Compound  Space group  Case  Method  Remark  Result  lab value
tetragonal CrFe2Ni5  No. 139  -  DFT-LDA  doubtful: it includes the strain energy of another functional's geometry  formation energy 0.02 eV per atom  -
cubic tin(IV) oxide  No. 205  Be atom occupying a Sn lattice site (Be_Sn), substitution level 1/16  GGA-PBEsol  -  net spin moment of the cell 2 μB; largest spin moment on one atom 0.428 μB  -
SnZrBr6  C2/m  -  r2SCAN+D3(BJ)  doubtful  mean electron effective mass 1.17 electron masses  -
orthorhombic trilead tetraoxide  No. 55  Na atom occupying a Pb lattice site (Na_Pb) (site 1 of 2), substitution level 1/12  HLE16  -  calculated widest gap near the Fermi level 1.133 eV; calculated gap between filled and empty levels 0.000 eV  undoped Pb3O4 (P42/mbc): band gap 2.1 eV (powder, optical)
LuYO4  -  slab model of the (010) surface, around 7 Å in thickness, indices relative to the ordered structure's axes, outermost Lu exchanged for Dy  HSE06 hybrid DFT  -  largest spin moment on one atom 4.908 μB  -
NaLa2TlTe4  P2/m  neutral La interstitial, 32-atom cell, from the pure elements  GGA-PBEsol  -  formation energy 0.02 eV  -
orthorhombic NaLiTe(100)  No. 62  t_film = 11.4 Å  HSE06 hybrid DFT  -  surface energy 0.56 J/m²  -
tetragonal FePd4  No. 87  -  OFR2  -  density of states within about 0.2 eV of the Fermi level 0.994 states/eV per atom; spin polarisation near the Fermi level -57.24 %; largest spin moment on one atom 3.302 μB  -
InAl4P2As3  Imm2  Mg substituting for Al (site 1 of 4), 1 in 12  mBEEF  doubtful: it includes the strain energy of another functional's geometry  substitution energy 1.01 eV  -
tetragonal AlGaTeSe4  No. 82  -  r2SCAN meta-GGA  -  bulk modulus 22 GPa  -
trigonal W2TiSiC4(11-20)  No. 156  t_film = 8.0 Å  r2SCAN meta-GGA  -  surface energy 1.97 J/m²  -
Ti2CSb  R-3m  (11-20) surface, 8.0 Å film  LDA (VWN)  -  density of states within about 0.2 eV of the Fermi level 0.792 states/eV per atom  -
tetragonal Hf2MoRu  No. 123  -  GGA-PBEsol  -  volume 17.1 Å³ per atom  -
tetragonal Rb2CuF5  No. 123  neutral F vacancy (V_F) (5-fold site), 32-atom simulation cell  GGA-PBEsol  -  net spin moment of the cell 1 μB; largest spin moment on one atom 0.938 μB  -
monoclinic InAlSe3  No. 9  -  r2SCAN+D3(BJ)-ATM  -  calculated widest gap near the Fermi level 1.640 eV; calculated gap between filled and empty levels 1.640 eV  -
cubic VAl12  No. 204  neutral Al vacancy (Vac_Al), 52-atom simulation cell  r2SCAN meta-GGA  -  density of states within about 0.4 eV of the Fermi level 0.412 states/eV per atom; spin polarisation near the Fermi level -17.56 %; largest spin moment on one atom 1.743 μB  -
monoclinic Nb5Rh  No. 10  -  r2SCAN meta-GGA  -  elastic Debye temperature 333.8 K  -
MgAg3ZnGa  P21/m  (001) surface, 8.9 Å film  r2SCAN meta-GGA  -  mean distance to the nearest neighbour 2.745 Å; distance between the film's outermost nuclei 6.965 Å; shortest distance between two atoms 2.694 Å  -
orthorhombic Sc3P2(010)  No. 62  t_film = 3.7 Å  GGA-PBEsol  -  surface energy 1.70 J/m²  -
hexagonal Hf3Ti7Ga3Sb3  No. 189  neutral antisite Ga on the Sb sublattice (Ga_Sb), 32-atom simulation cell  rev-vdW-DF2  -  density of states within about 0.4 eV of the Fermi level 0.790 states/eV per atom  -
orthorhombic diindium trisulfide(100)  No. 44  t_film = 11.8 Å  HSE06 hybrid DFT  -  ionization potential 7.15 eV  -
trigonal Hf3TiSe8  No. 164  neutral Se vacancy (V_Se) (site 3 of 4), 36-atom simulation cell  r2SCAN+D3(BJ)  -  mean outward shift of the defect site's first shell of neighbours 0.371 Å; largest shift of a host atom 0.398 Å  -
CsNa2H3  Immm  Pb substituting for Na, 1 in 18  r2SCAN meta-GGA  -  calculated widest gap near the Fermi level 1.206 eV; calculated gap between filled and empty levels 1.067 eV  -
Mg4Zn3  P63/m  -  MACE-MPA-0 (machine-learned potential)  -  shear modulus (Hill average) 15.35 GPa; Young's modulus (Hill average) 41.04 GPa; elastic constant C11 58.80 GPa; elastic constant C12 33.52 GPa; elastic constant C13 31.04 GPa; elastic constant C33 68.12 GPa  -
beta-moly disilicide  No. 180  Mg atom occupying a Si lattice site (Mg_Si), substitution level 1/18  r2SCAN meta-GGA  -  lattice constant a 4.633 Å; lattice constant c 6.545 Å; mean distance from the doped site to its 10 nearest neighbours 2.669 Å; change in volume per atom 1.454 %  -
monoclinic Pb5S3Se2  No. 12  -  PET-OMat-S (machine-learned potential)  -  formation energy -0.55 eV per atom  -
tetragonal Nb3Au2  No. 139  -  vdW-DF-cx  -  density of states within about 0.4 eV of the Fermi level 0.652 states/eV per atom  -
rhombohedral Na4HgP2(11-20)  No. 166  t_film = 5.0 Å  MACE-MPA-0 (machine-learned potential)  -  surface energy 0.37 J/m²  -
Ca2NiSn2  C2/m  -  GGA-PBEsol  -  density of states within about 0.4 eV of the Fermi level 0.543 states/eV per atom  -
tetragonal MgZnTe2  No. 122  -  PET-OMat-S (machine-learned potential)  -  formation energy -0.67 eV per atom  -
BaCaNi  P21/m  (010) surface, 6.2 Å film  GGA-PBEsol  -  work function 2.50 eV  -
Cs2MoOBr5  I4mm  (100) surface, 11.2 Å film  HSE06 hybrid DFT  -  largest spin moment on one atom 0.480 μB  -